DFT results

Pd8Ge3Si (space group Pmm2), same cell size and shape as Ni8Ge3Si
functional: PBEsol
calculated E_gap: 0.00 eV

MgMn4S6 (space group R-3)
functional: r2SCAN
density of states N(E) averaged over approximately EF ± 0.4 eV: 0.490 states/eV per atom
spin polarization near the Fermi level: -35.71 %
maximum local spin moment: 4.279 μ_B

rutile titanium dioxide (space group P42/mnm)
functional: PBEsol
calculated minimum direct band gap: 1.831 eV
measured: smallest direct gap 3.2 eV (rutile)

ScAl2GaO6 (space group R3)
functional: PBEsol
remark: without LO-TO splitting
maximum zone-center phonon frequency (no LO-TO splitting): 692 cm^-1

Na2AgI3 (space group P-3m1), under biaxial strain of +1.6% in the (0001) plane
functional: r2SCAN
volume: 32.6 Å^3/atom

manganese telluride (space group P63/mmc), uniaxial strain ε = -1% along [11-20]
functional: PBEsol
remark: not the ground state; doubtful
density of states N(E) averaged over approximately EF ± 0.2 eV: 1.008 states/eV per atom
mean carrier speed at the Fermi energy: 3.367 10⁵ m/s
spin polarization near the Fermi level: -34.79 %

sulvanite-type copper tantalum selenide, uniaxial strain ε = -1.5% along [111]
functional: PBE
a: 5.708 Å
volumetric mass density: 6.140 g cm⁻³
average nearest-neighbour interatomic distance: 2.459 Å
shortest bond length from Ta to its first coordination sphere: 2.460 Å
maximum distance from Ta to its first-shell neighbors: 2.461 Å
measured: unstrained Cu3TaSe4 (P-43m): a = 5.662 Å (powder, X-ray diffraction)

SbAlPAs (space group P3m1)
functional: PET-MAD-S 1.6+D3(BJ) (machine-learned potential)
volume: 27.5 Å^3/atom